cubic SnAu (Pm-3m, cubic); PET-MAD-S 1.6 (machine-learned potential); atomic volume: 21.6 Å^3/atom; vs experiment: SnAu (P63/mmc): volume 22.35 Å³/atom (diffraction)